Simulation summary

Q: What does WC give for NaTi2CAs in P4mm (in the NaTi2CP lattice) (remark: doubtful)?
A: The density of states within about 0.2 eV of the Fermi level is 0.421 states/eV per atom.

Q: What does HSE06@PBE give for a sheet of Bi2S3 (on the lattice of Bi2Se3)?
A: The electron affinity is 4.47 eV.

Q: What does RPBE give for PdReS2Se2 in P3m1?
A: The density of states within about 0.2 eV of the Fermi level is 0.537 states/eV per atom, the spin polarisation near the Fermi level is 76.20 % and the largest spin moment on one atom is 0.733 μB.

Q: What does DFT (PBEsol) give for HfWO5 in Pmma (remark: without LO-TO splitting)?
A: The highest zone-center phonon frequency is 965 cm-1.

Q: What does DFT (PBEsol) give for WHf2SiO8 in Pm (under 4.5 GPa pressure)?
A: The density of states within about 0.4 eV of the Fermi level is 0.229 states/eV per atom.

Q: What does PET-MAD-S 1.6 (machine-learned potential) give for Ga in R-3m?
A: The volume is 21.5 Å³/atom.
In the lab, Ga (Cmcm) shows a volume of 18.63 Å³/atom (220 K, diffraction).

Q: What does r2SCAN+SOC give for Pb3WO5BrCl in Cmcm?
A: The hole mass (harmonic mean over directions) is 0.784 m_e.

Q: What does DFT (PBEsol) give for TiNbO4 in Pmn21 (+2.4% biaxial strain in the (100) plane)?
A: The lattice constant a is 2.898 Å, the lattice constant b is 9.696 Å, the lattice constant c is 4.850 Å, the density is 4.990 g/cm³, the mean distance to the nearest neighbour is 1.989 Å and the shortest distance from O to its first shell of neighbours is 1.920 Å.

Q: What does r2SCAN+rVV10 give for hexagonal rhenium diboride?
A: The density of states within about 0.2 eV of the Fermi level is 0.193 states/eV per atom.

Q: What does DFT (PBE) give for ScGaN2 in R-3m (uniaxial strain ∥ [0001]: +0.75%)?
A: The hole mass (harmonic mean over directions) is 0.643 m_e, the energy relative to the unstrained cell is 0.659 meV/atom and the uniaxial stress, positive in tension is 2.810 GPa.

Q: What does r2SCAN+D3(BJ)-ATM give for ZrTiS4 in P-3m1?
A: The elastic constant C33 is 37.22 GPa, the elastic constant C44 is 10.79 GPa and the Poisson's ratio (Hill average) is 0.215.

Task: estimate the DFT (PBE) result for an ultrathin sheet of SnWS4.
Answer: density of states within about 0.2 eV of the Fermi level 0.285 states/eV per atom

Q: What does DFT (LDA) give for InGa3Al4N8 in Pm?
A: The computed band gap is 2.25 eV.

Task: estimate the DFT (r2SCAN) result for GeSiO4 in I-4 (+2.25% biaxial strain parallel to (001), zero out-of-plane strain).
Answer: energy relative to the unstrained cell 1.308 meV/atom and mean in-plane stress, positive in tension 1.149 GPa

Task: estimate the DFT (PBE) result for Pb2HfTiO6 in I4/m (remark: doubtful: it includes the strain energy of another functional's geometry).
Answer: formation energy -2.47 eV/atom

Q: What does r2SCAN+rVV10 give for Mo2Se3Te in P-3m1 (remark: doubtful: it includes the strain energy of another functional's geometry)?
A: The formation energy is -0.61 eV/atom.